- Ge2WO5 (space group P21/c): r2SCAN+rVV10 atomic volume 16 Å^3/atom
- BeZnSn₂As₄ (space group I-4, #82): r2SCAN+rVV10 atomic volume 23 Å^3/atom
- MgCd₂S₃ (space group Imm2, #44): r2SCAN+rVV10 atomic volume 24 Å^3/atom
- CsNbWO6 (space group Ima2): DFT (r2SCAN) atomic volume 16 Å^3/atom
- CsPN₂ (space group C2/c, #15): DFT (r2SCAN) atomic volume 20 Å^3/atom
- LiCa₂CuN₂ (space group P4₂/mnm, #136): DFT (r2SCAN) atomic volume 15 Å^3/atom
- Pt₅AgP (space group P4/mmm, #123): DFT (r2SCAN) atomic volume 16 Å^3/atom
- Ca₂AsI (space group R-3m, #166): r2SCAN+rVV10 atomic volume 30 Å^3/atom [experimental value: volume 31.10 Å³/atom (diffraction)]
- AgMg₂InSe₄ (space group Cm, #8): r2SCAN+rVV10 atomic volume 27 Å^3/atom
- BaSr₄O₅ (space group C2/m, #12): PBE0 atomic volume 18 Å^3/atom
- In3SnO6 (space group R-3), no spin: DFT (r2SCAN) atomic volume 14 Å^3/atom
- KNa₂ErI₆ (space group C2, #5): r2SCAN+rVV10 atomic volume 39 Å^3/atom
- PdPt₄Sb₂ (space group P4/mmm, #123): r2SCAN+rVV10 atomic volume 17 Å^3/atom
- Sr₂Sn (space group Pnma, #62): r2SCAN+rVV10 atomic volume 38 Å^3/atom [experimental value: volume 37.95 Å³/atom (diffraction)]
- corundum-type Mg₄Ta₂O₉ (space group P-3c1, #165): DFT (r2SCAN) atomic volume 11 Å^3/atom [experimental value: volume 10.82 Å³/atom (diffraction)]
- BaBi2Ta2O9 (space group I4/mmm): r2SCAN+rVV10 atomic volume 14 Å^3/atom [experimental value: volume 14.09 Å³/atom (diffraction)]